MgZn2S3 (Cc, #9) was studied in PET-OMat-S (machine-learned potential), where its formation energy equals -1.01 eV per atom.
Within PBE+U, Eu4Cu3In8Ga8 (P4/mmm, #123) is found to have a formation energy of -0.26 eV per atom.
ordered NiSi0.75Ge0.25 (Pm, #6) was studied in MACE-MPA-0 (machine-learned potential), where its formation energy equals -0.46 eV per atom.
Within PET-OMat-S (machine-learned potential), TiTaC2 (P4/mmm, #123) is found to have a formation energy of -0.82 eV per atom.
Within PBEsol, Ta2W2MoN5 (C2, #5) is found to have a formation energy of -0.78 eV per atom.
Within r2SCAN+D3(BJ), 4H-gallium nitride (P63mc, #186) (P63mc before relaxation) (remark: doubtful: it includes the strain energy of another functional's geometry) is found to have a formation energy of -0.38 eV per atom.
Within PBEsol, Ba4HfSnPb2O12 (P4/mmm, #123) is found to have a formation energy of -2.34 eV per atom.
Within MACE-MPA-0 (machine-learned potential), Li2TaNbO6 (R3) is found to have a formation energy of -2.76 eV per atom.
Within AM05, HfZr4WN6 (Pm, #6) (remark: doubtful: it includes the strain energy of another functional's geometry) is found to have a formation energy of -1.74 eV per atom.
IrCu2NiAl4 (Pmm2, #25) was studied in PBE (remark: doubtful: it includes the strain energy of another functional's geometry), where its formation energy equals -0.49 eV per atom.
Pb2Mg3As2O2 (I4/mmm) was studied in r²SCAN, where its formation energy equals -1.12 eV per atom.
Within rev-vdW-DF2, ordered MoS0.25Te1.75 (Cm, #8) is found to have a formation energy of -0.33 eV per atom.
BAl3N2P2 (Pm, #6) was studied in LDA (remark: doubtful: it includes the strain energy of another functional's geometry), where its formation energy equals -0.82 eV per atom.
ordered In0.75Al0.25N (R3m, #160) was studied in PBE, where its formation energy equals -0.20 eV per atom.
ordered RbBr0.75Cl0.25 (Pm-3m, #221) was studied in PBE, where its formation energy equals -1.88 eV per atom.
SnSi5C4Ge2 (P3m1, #156) was studied in rev-vdW-DF2 (remark: doubtful: it includes the strain energy of another functional's geometry), where its formation energy equals 0.34 eV per atom.
Within PBE, TiCo2Al (P4/mmm, #123) is found to have a formation energy of -0.53 eV per atom. As measured, TiCo2Al (Fm-3m) has a formation enthalpy of -220 kJ/mol (powder, 298 K, high-temperature direct synthesis calorimetry).
Within MACE-MPA-0 (machine-learned potential), Mn2SiB (Pmn21) is found to have a formation energy of -0.28 eV per atom.
NaCl-type copper iodide was studied in PBE+D3(BJ), where its formation energy equals -0.14 eV per atom. Experimentally, CuI (F-43m) has a formation enthalpy of -16.4 kcal/mol, or -0.356 eV/atom (298 K).
Within PBEsol, ordered Ta0.5Nb0.5C (P-6, #174) is found to have a formation energy of -0.11 eV per atom.
dolomite-type BaB2TiO6 was studied in PBEsol, where its formation energy equals -2.89 eV per atom.
Within PBE+U, Gd3Co6Ge2 (Im-3m, #229) is found to have a formation energy of -0.32 eV per atom.
Within PBEsol, BiCrO3 (R32) is found to have a formation energy of -1.43 eV per atom.
Ag2PbGeS4 (Ama2) was studied in r²SCAN, where its formation energy equals -0.41 eV per atom. When Ag2PbGeS4 (phase not stated) is measured, the formation enthalpy is -303.6 kJ/mol, or -0.3933 eV/atom (298 K, saturated solid solution based on the compound, extrapolated from 240-290 C, EMF).